First-principles data

Na4TeO5 [P-1, No. 2]
functional: GGA-PBE
mean electron mass: 0.43 m_e

BiSbS3 [C2], +1.2% biaxial strain in the (100) plane
functional: GGA-PBE
mean electron mass: 0.49 m_e

KBBF (KBe2BO3F2) [R32], -1.5% biaxial strain in the (0001) plane
functional: GGA-PBE
mean electron mass: 0.59 m_e

Na2AgBi3S6 [C2/m, No. 12], +1% (001) biaxial strain
functional: DFT-LDA
mean electron mass: 0.21 m_e

alpha-silicon nitride, -1% (11-20) biaxial strain
functional: r²SCAN
mean electron mass: 0.67 m_e
measured: Si3N4 (amorphous): electron mass 0.5 m_e (film, approximate value)

ordered Hf0.5Zr0.5S2 [P2/m, No. 10], -2% (100) biaxial strain
functional: GGA-PBE
remark: doubtful
mean electron mass: 0.45 m_e

GeSi4C5 [I-4m2], +1.2% uniaxial strain along [110]
functional: GGA-PBEsol
remark: doubtful
mean electron mass: 0.30 m_e

Cu3SbS4 [I-43m, No. 217]
functional: rSCAN
mean electron mass: 0.18 m_e

Al2BN3 [P3m1, No. 156], at p = 8 GPa
functional: mBJ
mean electron mass: 0.41 m_e

defect chalcopyrite cadmium gallium selenide [I-4, No. 82]
functional: GGA-PBEsol
mean electron mass: 0.13 m_e
measured: electron mass 0.14 m_e (single crystal, 13 K, analysis of measured exciton spectra)

Ba2ZrSnO6 [P4/mmm, No. 123], -2% [001] uniaxial strain
functional: GGA-PBE
mean electron mass: 0.33 m_e

Ba2BiTaO6 [R-3, No. 148], -1% (0001) biaxial strain
functional: r²SCAN
mean electron mass: 0.50 m_e

SnHf3O8 [P3m1, No. 156]
functional: DFT-LDA
mean electron mass: 1.07 m_e

W3MoS2Se6 [P3m1, No. 156], +1.6% biaxial strain parallel to (0001), zero out-of-plane strain
functional: PBE+D3(BJ)
remark: doubtful: the gap is so narrow that the bands may be inverted
mean electron mass: 0.69 m_e

Cd2Zn6S6TeSe [Pm, No. 6], +2% (100) biaxial strain
functional: DFT-LDA
mean electron mass: 0.10 m_e

PbCdSSe [R3m, No. 160], at p = 1 GPa
functional: LDA (VWN)
mean electron mass: 0.20 m_e

ordered BiTe0.5Se0.5 [P3m1, No. 156]
functional: GLLB-SC
remark: doubtful: the gap is so narrow that the bands may be inverted
mean electron mass: 0.25 m_e

cubic Ca3AsI3 [Pm-3m, No. 221]
functional: GGA-PBEsol
mean electron mass: 0.33 m_e

ordered Si2.5Ge0.5N4 [Pm, No. 6], uniaxial [010] strain of +2.4%, laterally clamped
functional: DFT-LDA
mean electron mass: 0.50 m_e

KCuH2O2 [C2, No. 5], at p = 10 GPa
functional: GGA-PBEsol
mean electron mass: 0.72 m_e

Sn2Zn3SeTe4 [Cm, No. 8]
functional: GGA-PBE
remark: doubtful: the gap is so narrow that the bands may be inverted
mean electron mass: 0.33 m_e

HfSi2GeO8 [Pm]
functional: PBE+U
mean electron mass: 0.67 m_e

GaAl5P3As3 [Cm, No. 8]
functional: GGA-PBE
remark: doubtful
mean electron mass: 0.34 m_e

SnSi3C4 [P-43m], +1.6% uniaxial strain along [111], other dimensions held
functional: r²SCAN
mean electron mass: 0.49 m_e

MgCdZn8O10 [P3m1]
functional: MS2
mean electron mass: 0.16 m_e

MgSnS2, 2D slab, uniaxial Δa/a0 = +1%, with a the shortest lattice vector
functional: r²SCAN
remark: doubtful
mean electron mass: 0.29 m_e

SrFe2HfO6 [R3, No. 146], +3% biaxial strain parallel to (0001), zero out-of-plane strain
functional: GGA-PBE
remark: doubtful
mean electron mass: 3.92 m_e

ordered Hf0.5Zr0.5O2 [P-4m2, No. 115], +1% [001] uniaxial strain
functional: GGA-PBE
mean electron mass: 0.91 m_e

CdMg2ZnO4 [Pm]
functional: PBEsol+D3
mean electron mass: 0.24 m_e

CSiO4 [F-43m, No. 216]
functional: PW91
mean electron mass: 0.64 m_e

InGaAlAs3 [P6_3mc, No. 186]
functional: r²SCAN
mean electron mass: 0.06 m_e

Ga2ScIn3N6 [C2, No. 5]
functional: rSCAN
mean electron mass: 0.15 m_e